Benchmark for YCuPb (P63mc)

Lattice constant c. Measurements give 7.333 Å (X-ray powder diffraction). Calculations give 7.404 Å with r²SCAN.

Lattice constant a. Measurements give 4.559 Å (X-ray powder diffraction). Calculations give 4.578 Å with r²SCAN.